Computed values

N3 Nb1 Ta2 [No. 155], (0001) in-plane biaxial strain of +1.2% by PBEsol → strain energy per atom 7.366 meV per atom, mean in-plane normal stress in the tension-positive convention 9.284 GPa
B2 ZrRu [Pm-3m] by PBEsol → density of electronic states g(E) within roughly 0.2 eV on either side of the Fermi level 0.304 states/eV per atom, ⟨vF⟩ 6.448 10⁵ m/s, modulus of rigidity (Hill average) 85.66 GPa, modulus of elasticity (Hill average) 224.7 GPa, elastic stiffness coefficient c11 356.8 GPa, elastic stiffness coefficient c12 120.0 GPa
Ga1 In1 P2 [No. 156], under uniaxial strain of +1.2% in the [0001] direction by PBEsol → mean lateral strain ε_lat -0.271 %
Se1 Zn1, (001) in-plane biaxial strain of +2.25% by PBE → calculated bandgap energy 1.19 eV [measured: unstrained Se1 Zn1 (zincblende, F-43m): band gap = 2.67 eV]
Ag1 Ir3 [No. 221] by PBEsol → density ρ 19.44 g cm⁻³, average nearest-neighbor distance 2.745 angstrom, unit-cell parameter a 3.882 angstrom, average distance from Ir to its 12 nearest neighbors 2.745 angstrom, average distance from Ag to its 12 nearest neighbors 2.745 angstrom
Mg2Si [Fm-3m], +1.5% uniaxial strain along [001] by PW91 → strain energy per atom 1.617 meV per atom, longitudinal stress in uniaxial tension (+) or compression (−) 1.611 GPa
Al1 Ti1 W2 [No. 123] by r²SCAN → density of electronic states g(E) within roughly 0.2 eV on either side of the Fermi level 0.612 states/eV per atom, ⟨vF⟩ 4.398 10⁵ m/s, modulus of rigidity (Hill average) 89.16 GPa, modulus of elasticity (Hill average) 231.2 GPa, elastic stiffness coefficient c11 266.3 GPa, elastic stiffness coefficient c12 168.7 GPa
Al1 N3 Y2 [No. 164] by HSE06 → calculated direct gap Eg,dir 2.528 eV
Ga1 La1 Ru1 [No. 129] by r²SCAN → elastic stiffness coefficient c33 73.70 GPa, elastic stiffness coefficient c44 9.66 GPa, intraband plasma frequency ωp (isotropic average) 2.066 eV, in-plane Drude plasma frequency 2.150 eV, Drude plasma energy ħω_p along the c axis 1.889 eV, product of resistivity and electron mean free path, averaged over directions 38.68 10⁻¹⁶ Ω m²
SrHgO2 [R-3m] by PBEsol → modulus of rigidity (Hill average) 15.19 GPa, modulus of elasticity (Hill average) 42.14 GPa, elastic stiffness coefficient c11 77.89 GPa, elastic stiffness coefficient c12 34.14 GPa, elastic stiffness coefficient c13 50.74 GPa
rock-salt CaS [No. 225] by HSE06@PBE → calculated direct gap Eg,dir 4.410 eV [measured: smallest direct gap = 5.34 eV (NaCl structure, 2 K, at X)]
Cu3 Nb1 S4 [No. 121] by PBEsol → density ρ 4.712 g cm⁻³, average nearest-neighbor distance 2.268 angstrom, unit-cell parameter a 5.268 angstrom, lattice parameter c 10.46 angstrom, avg. NN distance at the Nb site (4 neighbors) 2.311 angstrom
Al1 N2 Sc1 [No. 115] by PBEsol → modulus of rigidity (Hill average) 58.62 GPa, modulus of elasticity (Hill average) 157.7 GPa, elastic stiffness coefficient c11 296.5 GPa, elastic stiffness coefficient c12 64.34 GPa, elastic stiffness coefficient c13 143.7 GPa
O1 Zn1 [No. 216], (001) in-plane biaxial strain of +2% by r²SCAN → average volume per atom 12.0 Å³ per atom [measured: unstrained O1 Zn1 (P63mc): volume = 11.90 Å³/atom (293 K, diffraction)]
antifluorite Li₂Se [No. 225] by GW (G0W0 from PBE) → calculated direct gap Eg,dir 5.127 eV
Mo1 W2 [No. 71] by PBEsol (remark: without LO-TO splitting) → highest Γ-point phonon frequency 233 cm^-1
ZrWN [P3m1], on the lattice of TiWN by r²SCAN → density of electronic states g(E) within roughly 0.2 eV on either side of the Fermi level 0.303 states/eV per atom, ⟨vF⟩ 6.807 10⁵ m/s, intraband plasma frequency ωp (isotropic average) 5.769 eV, in-plane Drude plasma frequency 5.259 eV, Drude plasma energy ħω_p along the c axis 6.674 eV, product of resistivity and electron mean free path, averaged over directions 11.25 10⁻¹⁶ Ω m²
PbGe [F-43m] by LDA → average volume per atom 29.3 Å³ per atom
Te1 Zn1, (110) in-plane biaxial strain of -1.5% by MACE-MPA-0 (machine-learned potential) → average volume per atom 29.3 Å³ per atom [measured: unstrained Te1 Zn1 (F-43m): volume = 28.22 Å³/atom (diffraction)]
RuRh [R-3m] by r²SCAN (remark: without LO-TO splitting) → highest Γ-point phonon frequency 206 cm^-1
CaAlSiH [P3m1], -2% biaxial strain in the (0001) plane by PBEsol → modulus of rigidity (Hill average) 43.30 GPa, modulus of elasticity (Hill average) 106.0 GPa, elastic stiffness coefficient c11 172.9 GPa, elastic stiffness coefficient c12 61.39 GPa, elastic stiffness coefficient c13 31.92 GPa
WC-type NbN by PBEsol (remark: doubtful) → electron-phonon resistivity at 300 K 30.4 μΩ-cm [measured: NbN (fcc, Fm-3m): resistivity = 78 μΩ cm]
fluorite-type SiO₂ [No. 225] by PBEsol → calculated direct gap Eg,dir 1.867 eV [measured: SiO2 (P42/mnm): optical gap = 8.75 eV (single crystal, 290 K, optical absorption threshold)]
Ca1 Cu1 P1 [No. 194] by PET-MAD-S 1.6 (machine-learned potential) → E_f -1.00 eV per atom